RbK₅P₂ (P3m1), +1.5% (0001) biaxial strain / r²SCAN (remark: without LO-TO splitting) / ω_max(Γ) 176 cm^-1
TiPtAl₅ (P4/mmm) / HSE / theoretical E_gap 0.00 eV
BaSr₃Mg₂Sb₂As₂ (Cm) / HSE / directionally averaged hole effective mass (harmonic mean) 0.430 m_0 / isotropic shear modulus μ (Hill approximation) 23.01 GPa / Hill Young's modulus E_H 57.29 GPa / maximum phonon frequency at Γ (simulation cell) 255.1 cm^-1 / energy relative to the composition-weighted average of BaSr₃Mg₂Sb₄ and BaSr₃Mg₂As₄ in their Cm forms -3.720 meV atom⁻¹ / polycrystalline Poisson's ratio ν (Hill average) 0.245
Ti₄Si₃Ge (C2/m) / r2SCAN+rVV10 / density of states within about 0.2 eV of the Fermi energy 0.519 states/eV per atom
BeCu₂SnTe₄ (I4̄) / rSCAN (remark: doubtful: the gap is so narrow that the bands may be inverted) / electron effective mass m* 0.19 m_0
Ga₅PAsSb₃ (R3m) / HSE / mean atomic volume 26.0 Å^3/atom
RbIF₆ (R3̄) / SevenNet-0 (machine-learned potential) / bulk modulus K 7 GPa
chalcopyrite AgGaSe₂ / GGA-PBEsol / theoretical lowest direct bandgap 0.228 eV [measured: band gap = 1.7 eV (optical absorption edge)]